Computed values

Compound  Symmetry  Case  measured  Theory  Remark  Result
B₃CoNi₂  No. 63  -  -  PET-OMat-S (machine-learned potential)  -  formation energy from the elements -0.3 eV per atom
ordered W₀.₅Mo₀.₅O₃  No. 103  -0.5% biaxial strain parallel to (100)  -  PBEsol  -  volume per atom 13 Å3/atom
BiHfKO₆Sr  No. 216  +0.75% biaxial strain parallel to (001)  -  PBEsol  -  volume per atom 14 Å3/atom
ordered Ba₀.₅Sr₀.₅H₂  No. 123  -  -  PBEsol  without LO-TO splitting  ω_max(Γ) 959 cm⁻¹
Al₂GaInO₆  No. 146  +2.4% equibiaxial strain in (0001), other strain components zero  -  WC  -  electron effective mass m* 0.25 m_0
corundum-type Mg4Ta2O9  P-3c1  -1.2% biaxial strain in the (11-20) plane  unstrained Mg4Ta2O9 (P-3c1): volume = 10.82 Å³/atom (diffraction)  MACE-MPA-0 (machine-learned potential)  -  volume per atom 11 Å3/atom
ordered Sc₀.₆In₀.₄N  No. 139  -2% biaxial strain parallel to (001)  -  PBE  -  strain-induced change in total energy 11.38 meV per atom; mean in-plane normal stress in the tension-positive convention -7.726 GPa
C₄Co₁₅Fe₆Ho₅  No. 191  -  -  PBE  -  formation energy from the elements -0.1 eV per atom
CuPb₃Zr₅  No. 193  -0.5% biaxial strain parallel to (0001)  -  MACE-MPA-0 (machine-learned potential)  -  strain-induced change in total energy 0.921 meV per atom; mean in-plane normal stress in the tension-positive convention -1.319 GPa
Li₂NbO₆Os  No. 146  -2.4% biaxial strain parallel to (0001)  -  PBE  -  electronic density of states near the Fermi level (within about 0.2 eV) 0.360 states/eV per atom; spin polarisation near the Fermi level 41.88 %; maximum atom-resolved spin moment 1.567 μ_B; strain-induced change in total energy 9.029 meV per atom; mean in-plane normal stress in the tension-positive convention -5.446 GPa
β-LiAl  Fd-3m  -1% biaxial strain in the (111) plane  -  PBEsol  -  electronic density of states near the Fermi level (within about 0.2 eV) 0.175 states/eV per atom; mean Fermi velocity ⟨vF⟩ 5.455 10⁵ m/s; strain-induced change in total energy 1.415 meV per atom; mean in-plane normal stress in the tension-positive convention -1.355 GPa
AlGaIn₂Sb₄  No. 156  -  -  PET-MAD-S 1.6 (machine-learned potential)  -  lowest optical phonon frequency at Γ (imaginary shown as negative) 31.36 cm⁻¹
Cs₂CuI₆Mn  No. 164  -  -  PBEsol  -  calculated E_gap 0.0 eV
Sc2InAl2N5  C2/c  -  -  HSE06  -  calculated E_gap 2.8 eV
HfGeO4  P-4m2  -  -  revPBE  doubtful  harmonic average of the effective mass of holes over crystal directions 1.758 m_0
Si₅Ta₃  No. 123  at a pressure of 5 GPa  -  r2SCAN  -  electronic density of states near the Fermi level (within about 0.2 eV) 0.722 states/eV per atom
Cl₆Cs₂PbSn  No. 123  -  -  PET-OMat-S (machine-learned potential)  -  volume per atom 37 Å3/atom
AuBa₂O₆V  No. 139  -  -  PBE+U  -  formation energy from the elements -2.2 eV per atom
GaHg  No. 39  -  -  PBE  -  volume per atom 25 Å3/atom
C  Fd-3m  -  volume = 5.67 Å³/atom (283 K, diffraction)  PBEsol+D3(BJ)  -  volume per atom 6 Å3/atom
diamond-cubic germanium  No. 227  -  Knoop hardness = 750 kgf/mm², longitudinal speed of sound = 5.41 km/s, transverse speed of sound = 3.18 km/s (298 K, quasi-isotropic), Debye temperature = 370 K (diamond, 0 K)  GFN1-xTB (tight binding)  -  HV (empirical estimate) 5.075 GPa; longitudinal wave speed cL in a polycrystal 4.804 km/s; vt (polycrystal) 2.607 km/s; Debye characteristic temperature from elastic data 298.6 K
SiSn  P63mc  -  -  RPBE  doubtful: it includes the strain energy of another functional's geometry  E − E(P3̄m1) -43.09 meV per atom
chromium nitride  No. 187  in the unit cell of WN  -  PBEsol  -  magnetization M 0.2 μ_B/atom
HgZnCl4  -  sheet, +3% uniaxial strain in its plane, at right angles to a shortest lattice vector, other dimensions held  -  MACE-MPA-0+D3(BJ) (machine-learned potential)  -  strain-induced change in total energy 3.130 meV per atom; 2D uniaxial stress σ (positive in tension) 0.765 N/m